DFT results

Experimentally, unstrained ZnV2O6 (C2) has a volume of 11.07 Å³/atom (diffraction).
Q: What does DFT (PBEsol) give for ZnV2O6 (space group #5) (+1% strain applied along the [001] axis)?
A: The volume is 13.2 Å³/atom.

Task: estimate the DFT (LDA) result for CuZnS2 (space group #115).
Answer: density of states within about 0.2 eV of the Fermi level 0.595 states/eV per atom and mean Fermi velocity 3.721 10⁵ m/s

Task: estimate the DFT (PBEsol) result for NbP (space group #109) (-1.5% (110) biaxial strain).
Answer: volume 15.3 Å³/atom

Task: estimate the DFT (PBEsol) result for NiFe (space group Imma).
Answer: energy of formation -0.01 eV/atom

Task: estimate the WC result for cubic perovskite CsPbF3 (+2% (001) biaxial strain, out-of-plane dimension fixed) (remark: without LO-TO splitting).
Answer: top optical phonon 188 cm-1

Q: What does DFT (PBEsol) give for Na2SnCPO7 (space group #11)?
A: The density is 3.208 g/cm³, the mean distance to the nearest neighbour is 1.638 Å, the lattice constant a is 5.307 Å, the lattice constant b is 6.772 Å, the lattice constant c is 9.209 Å and the β of the conventional cell is 90.70 °.

Q: What does MACE-MPA-0+D3(BJ) (machine-learned potential) give for Sr2HfTiO6 (space group P4mm) (+4.5% biaxial strain in the (001) plane, other dimensions held)?
A: The energy relative to the unstrained cell is 58.38 meV/atom and the mean in-plane stress, positive in tension is 14.11 GPa.

Task: estimate the PET-OMAD-S+D3(BJ) (machine-learned potential) result for 24R-SiC (space group #160) (+2.4% axial strain along [1-100] at fixed cross-section).
Answer: energy relative to the unstrained cell 8.628 meV/atom and uniaxial stress, positive in tension 11.08 GPa

Task: estimate the rev-vdW-DF2 result for HfPtS4 (space group #10) (+1.5% (100) biaxial strain).
Answer: theoretical band gap 0.74 eV

Experiment gives Sn (I41/amd) a volume of 27.06 Å³/atom (298 K, diffraction).
Q: What does MACE-MPA-0 (machine-learned potential) give for Sn (space group #221)?
A: The volume is 29.2 Å³/atom.

Task: estimate the DFT (PBEsol) result for Pb2SnTiO6 (space group #38).
Answer: energy of formation -1.95 eV/atom

Q: What does DFT (PBE) give for KNaTa2S6 (space group #123) (remark: doubtful: it includes the strain energy of another functional's geometry)?
A: The energy of formation is -0.93 eV/atom.

As measured, unstrained KTaO3 (Pm-3m) has a smallest direct gap of 4.15 eV (295 K, spectroscopic ellipsometry).
Task: estimate the DFT (PBE) result for cubic KTaO3 (-0.8% (001) biaxial strain).
Answer: theoretical smallest direct gap 2.859 eV

Task: estimate the DFT (PBEsol) result for cubic Heusler Ni2MnGa (+4.5% (111) biaxial strain).
Answer: volume 12.5 Å³/atom

Measurements on unstrained CsI (Pm-3m) find a volume of 47.62 Å³/atom (diffraction).
Task: estimate the PET-MAD-S 1.6 (machine-learned potential) result for CsI (space group #225) (+3% (001) biaxial strain).
Answer: volume 62.1 Å³/atom

Task: estimate the DFT (r2SCAN) result for TaWMoN3 (space group #146) (+1.5% (0001) biaxial strain).
Answer: strain normal to the (0001) plane -0.884 %

Task: estimate the PET-OMAD-S (machine-learned potential) result for beta-V2N (space group #162) (-0.5% strain applied along the [11-20] axis).
Answer: volume 10.1 Å³/atom

Experimentally, CaSO4 (P6222) has a formation enthalpy of -340.64 kcal/mol, or -2.4619 eV/atom (soluble α, 298 K).
Q: What does DFT (PBEsol) give for CaSO4 (space group #180)?
A: The energy of formation is -2.32 eV/atom.

Task: estimate the PET-MAD-S 1.6 (machine-learned potential) result for Sr2Ag2AsPb (space group P-6m2).
Answer: energy of formation -0.66 eV/atom

Q: What does DFT (PBEsol) give for SrCaTi2O6 (space group #121)?
A: The energy of formation is -3.24 eV/atom.

Task: estimate the PBE+D4 result for Ga2NP (space group P3m1) (-1.5% biaxial strain in the (0001) plane).
Answer: volume 15.2 Å³/atom

Q: What does PBE+U give for Gd3FeSi3 (space group C2/m)?
A: The energy of formation is -0.69 eV/atom.

Experiment gives unstrained HgGa2S4 (I-4) a smallest direct gap of 2.84 eV.
Task: estimate the HSE06@PBE result for defect chalcopyrite HgGa2S4 (+0.5% (001) biaxial strain).
Answer: theoretical smallest direct gap 2.668 eV

Q: What does PET-MAD-S 1.6 (machine-learned potential) give for TaVS5 (space group #107)?
A: The volume is 31.6 Å³/atom.